Calculated properties

crystal  symmetry  system  lab value  theory  volume [Å³/atom]
VCo2  Immm  -  -  MACE-MPA-0 (machine-learned potential)  11
CH4  C2/c  at 6 GPa  -  CHGNet 0.3.0+D3(BJ) (machine-learned potential)  5
NiCoGe2Si2  R3m  -  -  SevenNet-l3i5 (machine-learned potential)  14
Y3LuGaB3  Cm  -  -  MACE-MPA-0 (machine-learned potential)  19
SnGe3C2  P3m1  -1.6% biaxial strain in the (0001) plane  -  PET-OMAD-S (machine-learned potential)  16
TaZr2Mn  Immm  -  -  LDA  17
AlO  I4/mmm  -  -  optB88-vdW  13
ordered Mg0.5Zn0.5S0.75Se0.25  Pm  -0.8% uniaxial deformation along [010]  -  r²SCAN  22
ordered Sn0.125Si0.875  P-4m2  -1.2% (001) biaxial strain  -  rSCAN  21
Mo3TiC2Ge2  P3m1  -  -  HSE06  13
ordered Mg0.4Cd0.6S0.8Se0.2  Imm2  +1.5% (001) biaxial strain  -  PET-OMAD-S (machine-learned potential)  25
zinc-blende InSb  -  +3% (111) biaxial strain  unstrained InSb (F-43m): volume = 34.12 Å³/atom (diffraction)  TPSS  37